First-principles data

Q: What does DFT-LDA give for VZrPt2S8 (P3m1) (remark: doubtful: it includes the strain energy of another functional's geometry)?
A: The formation energy from the elements is -1.0 eV atom⁻¹.

Q: What does HISS give for triclinic C₂₆H₂₆Br₂N₂S₃ (P1̄)?
A: The electron effective mass m* is 1.73 m_e.

Task: estimate the DFT (r2SCAN) result for rhombohedral ScRh₄Al₃ (R3̄m) (constrained to the ScRh₄Ga₃ lattice).
Answer: bulk modulus 185 GPa

Task: estimate the DFT (r2SCAN) result for trigonal TaNbCo₄ (P3̄m1) (P3̄m1 ordered phase, 62% dissimilar pairs).
Answer: density ρ 10.89 g/cc, mean nearest-neighbor separation 2.501 Å, a-axis lattice constant 4.788 Å and c-axis length 15.66 Å

Task: estimate the SevenNet-0 (machine-learned potential) result for USn3 (P4/mmm).
Answer: average volume per atom 25 A^3/atom
In experiments on USn3 (Pm-3m), the volume is 24.75 Å³/atom (diffraction).

Task: estimate the rev-vdW-DF2 result for hexagonal GeSe.
Answer: bulk modulus 31 GPa
Measurements on GeSe (Pnma) find a bulk modulus of 37.9 GPa.

Task: estimate the PET-MAD-S 1.6 (machine-learned potential) result for tetragonal Y₂Sn (P4/nmm).
Answer: C44 31.04 GPa, ν_VRH 0.246, longitudinal sound velocity vl (polycrystalline) 4.275 km s⁻¹, polycrystalline transverse sound velocity 2.482 km s⁻¹ and Debye temperature from elastic constants 265.9 K

Task: estimate the optB86b-vdW result for cubic FeCr₂S₄ (Fd3̄m) (remark: not the ground state).
Answer: net magnetization 1.3 μ_B/atom
In the lab, it shows a saturation moment per atom of 0.2686 μB (normal spinel, single crystal, 4.2 K, SQUID magnetometry).

Task: estimate the DFT (r2SCAN) result for V3Nb3Ge2Si (P-62m).
Answer: net magnetization 0.4 μ_B/atom

Task: estimate the DFT (r2SCAN) result for cubic CsCoBr₃ (Pm3̄m) (remark: not the ground state).
Answer: formation energy from the elements -1.2 eV atom⁻¹

Q: What does MACE-MPA-0 (machine-learned potential) give for tetragonal NbO₂ (I4₁/a)?
A: The average volume per atom is 12 A^3/atom.

Task: estimate the DFT (PBEsol) result for tetragonal CoPt₆In (P4/mmm) ((001) biaxial strain, ε = +0.5%) (remark: not the ground state).
Answer: strain energy 0.683 meV/atom and mean biaxial stress (tension positive) 1.271 GPa

Q: What does DFT (r2SCAN) give for orthorhombic Mo₂Ag₃Co₃ (Amm2) (-1.5% uniaxial deformation along [010])?
A: The net magnetization is 0.6 μ_B/atom.

Q: What does LDA+U give for PbNa2GeO4 (I222)?
A: The calculated Eg (direct) is 2.991 eV.

Task: estimate the DFT (PBEsol) result for monoclinic Al₂O₃ (C2/m).
Answer: directionally averaged hole effective mass (harmonic mean) 1.378 m_e

Task: estimate the DFT (r2SCAN) result for tetragonal W₃Pd₂ (I4/mmm) ((110) biaxial strain, ε = +2%) (remark: doubtful).
Answer: strain energy 4.413 meV/atom

Task: estimate the DFT (r2SCAN) result for K4WO5 (I4) (+2% biaxial strain in the (110) plane).
Answer: electron effective mass m* 0.73 m_e

Task: estimate the DFT-LDA result for orthorhombic Ni₃Rh₃Al₂ (Pmmm).
Answer: average volume per atom 12 A^3/atom

Q: What does DFT-LDA give for orthorhombic CdPb₃SSe₃ (Imm2) (Imm2 ordered phase, 50% dissimilar pairs) (remark: doubtful: it includes the strain energy of another functional's geometry)?
A: The formation energy from the elements is -0.5 eV atom⁻¹.

Q: What does DFT (r2SCAN) give for TiNi7 (P-6m2)?
A: The C13 is 144.3 GPa, the C33 is 348.6 GPa, the C44 is 61.28 GPa, the highest spin moment of any atom is 0.715 μ_B, the ν_VRH is 0.342 and the longitudinal sound velocity vl (polycrystalline) is 5.980 km s⁻¹.

Q: What does HSEsol give for tetragonal Pb₂NbO₄ (I4/mmm)?
A: The mean density of states in a window of roughly ±0.2 eV centred on EF is 0.317 states/eV per atom.

Q: What does DFT (r2SCAN) give for tetragonal NiIn₅ (I4/mcm)?
A: The average volume per atom is 22 A^3/atom.

Q: What does PET-MAD-S 1.6 (machine-learned potential) give for trigonal Hg₃Zn₃Se₄Te₂ (P3m1) ((0001) biaxial strain, ε = +1%)?
A: The average volume per atom is 28 A^3/atom.

Task: estimate the Stillinger-Weber (force field) result for rhombohedral Cd₃HgZn₄Se₈ (R3m).
Answer: average volume per atom 25 A^3/atom